| compound | space group | case | method | remark | result | expt. |
|---|---|---|---|---|---|---|
| ordered Mg₀.₂Cd₀.₈Se₀.₂Te₀.₈ | Imm2 | - | DFT-r2SCAN | - | ΔEf -0.72 eV atom⁻¹ | - |
| InAlO₃ (indium aluminum oxide) | R3m | uniaxially strained by +0.5% along [112̄0] | DFT-PBEsol | without LO-TO splitting | highest Γ-point phonon frequency 648 1/cm | - |
| Ti₃GaC (titanium gallium carbide) | Cmcm | uniaxially strained by -0.8% along [001] | DFT (LDA) | - | density of states within about 0.2 eV of the Fermi energy 0.710 states/eV per atom | - |
| Pb₃CdSe₃Te | R3m | - | DFT-PBEsol | - | lowest optical-branch frequency at the BZ center (negative for an imaginary mode) 40.56 1/cm | - |
| LiZnSBr | P3m1 | - | DFT (LDA) | - | ΔEf -1.29 eV atom⁻¹ | - |
| ScRhNiHg | F-43m | - | DFT-HSE06 | without LO-TO splitting | highest Γ-point phonon frequency 210 1/cm | - |
| Mg2CdZnO4 | P-4m2 | -0.5% uniaxial strain along [001] | DFT-r2SCAN | without LO-TO splitting | highest Γ-point phonon frequency 627 1/cm | - |
| BaFe₂O₆ (barium iron oxide) | P3̄1m | - | DFT-PBEsol | not the ground state | Debye temperature from elastic constants 408.5 K | - |
| sodium carbodiimide (Na₂CN₂) | C2/m | - | DFT-r2SCAN | - | ΔEf -0.64 eV atom⁻¹ | - |
| TiAuGa intermetallic | F4̄3m | cell parameters taken from HfAuGa | DD-r²SCANH | - | computed direct band gap 1.164 eV | - |
| In₂SnSb (indium tin antimonide) | R3m | - | HISS | - | computed VBM–CBM gap 0.00 eV | - |
| GaAl5As5Sb | P3m1 | - | DFT-r2SCAN | - | a 4.072 Å; lattice parameter c 19.96 Å; theoretical density 4.061 g/cc; avg. NN distance rNN 2.472 Å | - |
| AlPS₂Se₂ | P1 | - | DFT-PBEsol | - | Voigt–Reuss–Hill shear modulus 14.71 GPa; Young's modulus E in the Hill approximation 36.24 GPa; Poisson's ratio (Voigt–Reuss–Hill average) 0.232; vL (polycrystal) 3.595 km/s; polycrystalline transverse sound velocity 2.124 km/s | - |
| TaRh₂Ga intermetallic | P4/mmm | - | HISS | - | computed VBM–CBM gap 0.00 eV | - |
| Hg₆SSe₅ | P3m1 | - | Stillinger-Weber (force field) | - | volume per atom 27.6 Å3/atom | - |
| Cs₅AuO₂S | P4/mmm | - | DFT-PBEsol | without LO-TO splitting | highest Γ-point phonon frequency 589 1/cm | - |
| HfTi4Se10 | P-3m1 | - | PBEsol+DMFT | - | computed VBM–CBM gap 0.00 eV | - |
| Zr4NiGe | I422 | - | DFT-r2SCAN | - | ρ0λ along c 14.33 10⁻¹⁶ Ω m² | - |
| ordered Ga₀.₇₅Al₀.₂₅As₀.₅P₀.₅ | Cmm2 | - | DFT-PBEsol | without LO-TO splitting | highest Γ-point phonon frequency 417 1/cm | - |
| TiMo2 | Fd-3m | - | DFT-HSE06 | - | volume per atom 16.5 Å3/atom | - |
| ordered CsGaBr₁.₅Cl₁.₅ | P1 | - | DFT-PBEsol | - | electron effective mass 0.92 m_e | - |
| MoRhCu | Imm2 | - | PET-OMat-S (machine-learned potential) | - | lowest optical-branch frequency at the BZ center (negative for an imaginary mode) 140.9 1/cm | - |
| Cs₂PdS₂ (cesium palladium sulfide) | Immm | - | DFT-PBEsol | - | volume per atom 27.9 Å3/atom | - |
| hexagonal digallium trisulfide | - | +2% (112̄0) biaxial strain | PET-OMat-S (machine-learned potential) | - | volume per atom 23.6 Å3/atom | unstrained Ga2S3 (Cc): volume 21.34 Å³/atom (294 K, diffraction) |